compound & space group & system & theory & remark & result & observed \\
\hline
LaRu2B2 & Fddd & - & HSE03 & - & calculated band gap Eg 0.00 eV & - \\
orthorhombic Al2InN4Sc & Pmm2, no. 25 & neutral V_In, 32-atom supercell & PBE0-1/3 & - & total spin moment ms of the cell 3 Bohr magnetons; largest atomic spin magnetic moment 0.321 Bohr magnetons & - \\
(11-20) rhombohedral Cd4S3SnTe2 surface & R3m, no. 160 & t_film = 8.3 Å & HSE06 & doubtful: this k-mesh is coarse for a metal & ionization energy 5.61 eV & - \\
Ru4Al & I4/m & - & r²SCAN & - & volume 13.7 Å³ per atom & - \\
hexagonal Al3Ca3Ge2Zn & P-62m, no. 189 & neutral Zn_Ge, 27-atom supercell, referenced to the pure elements & r²SCAN & - & ΔEf 1.04 eV & - \\
tetragonal As4Cu3La2Pd & P-4m2, no. 115 & neutral Cu_La, 30-atom supercell & r²SCAN & - & electronic DOS in a window of about ±0.4 eV centered on the Fermi energy 0.347 states/eV per atom & - \\
monoclinic As4CaIn2Sr2 & C2/m, no. 12 & - & r²SCAN & - & directionally averaged hole effective mass (harmonic mean) 0.394 mₑ; mixing enthalpy with respect to C2/m Sr3In2As4 and C2/m Ca3In2As4 -3.308 meV/atom & - \\
orthorhombic AlAuCu14 & Amm2, no. 38 & neutral Au_Cu (site 2 of 7), 48-atom supercell & PBEsol & - & electronic DOS in a window of about ±0.4 eV centered on the Fermi energy 0.308 states/eV per atom & - \\
triclinic AsMoNb5P7Ta2 & P1, no. 1 & far configuration & LAK & - & calculated ε(lowest unoccupied) − ε(highest occupied) 0.000 eV & - \\
rhombohedral Sn3Te4 & R-3m, no. 166 & neutral Ne_i, 28-atom supercell & LDA & doubtful & electronic DOS in a window of about ±0.4 eV centered on the Fermi energy 0.524 states/eV per atom & - \\
L12 Cu3Pd & Pm-3m, no. 221 & Ag_Pd, 1 of 8 replaced & MACE-MPA-0 (machine-learned potential) & - & substitution energy E_sub 0.74 eV & - \\
orthorhombic GeS & Amm2, no. 38 & Sn_Ge (4-fold site), 1 of 12 replaced & MACE-MPA-0 (machine-learned potential) & doubtful: it includes the strain energy of another functional's geometry & substitution energy E_sub -0.39 eV & - \\
tetragonal Cl6PoRb2 & I4/m, no. 87 & - & PBEsol & - & formation energy -1.40 eV/atom & - \\
(010) triclinic InSb2Se surface & P-1, no. 2 & t_film = 7.0 Å & PBEsol & - & specific surface energy 0.07 J m⁻² & - \\
(110) tetragonal AuTa8 surface & I4/mmm, no. 139 & t_film = 6.8 Å & MACE-MPA-0 (machine-learned potential) & - & specific surface energy 2.67 J m⁻² & - \\
monoclinic ordered PbSe0.5Te0.5 & C2/m, no. 12 & neutral V_Se (site 1 of 2), 36-atom supercell & HSE06 & - & calculated largest Eg near the Fermi energy 0.399 eV; calculated ε(lowest unoccupied) − ε(highest occupied) 0.245 eV & undoped PbSe0.5Te0.5 (alloy, Fm-3m): band gap = 0.3 eV (300 K, optical gap) \\
(11-20) trigonal HfN2Zn surface & P3m1, no. 156 & t_film = 6.5 Å & PBEsol & - & electron affinity (EA) 2.35 eV & - \\
orthorhombic MgSiN2 & Pna21 & Nb substituting for Si, 1 in 8 & HISS & - & calculated largest Eg near the Fermi energy 2.927 eV; calculated ε(lowest unoccupied) − ε(highest occupied) 2.650 eV; total spin moment ms of the cell 1 Bohr magnetons & undoped MgSiN2 (wurtzite-type superstructure, orthorhombic, Pna21): band gap = 5.6 eV (powder, X-ray absorption and emission spectroscopy) \\
Mg4AuZn3 & R-3m & - & PBEsol & - & K0 63 GPa & - \\
Sc2BiS & R-3m & Se substituting for S, 1 in 7 & HSE06 & - & electronic DOS in a window of about ±0.4 eV centered on the Fermi energy 0.377 states/eV per atom & - \\
I2Zr & - & neutral V_I (site 2 of 2) in a sheet, 36-atom supercell & r²SCAN & - & total spin moment ms of the cell 1 Bohr magnetons; largest atomic spin magnetic moment 0.138 Bohr magnetons & - \\
monoclinic BiGeSe2Y4 & P2/m, no. 10 & - & PBEsol & - & electronic DOS in a window of about ±0.4 eV centered on the Fermi energy 0.286 states/eV per atom & - \\
(010) monoclinic Al4IrRh surface & C2/m, no. 12 & t_film = 5.4 Å & optB88-vdW & - & work function Φ 4.95 eV & - \\
trigonal Cu3NiSi2Sr2 & P3m1, no. 156 & neutral B_i, 32-atom supercell, referenced to the pure elements & r2SCAN+rVV10 & doubtful: it includes the strain energy of another functional's geometry & ΔEf 1.34 eV & - \\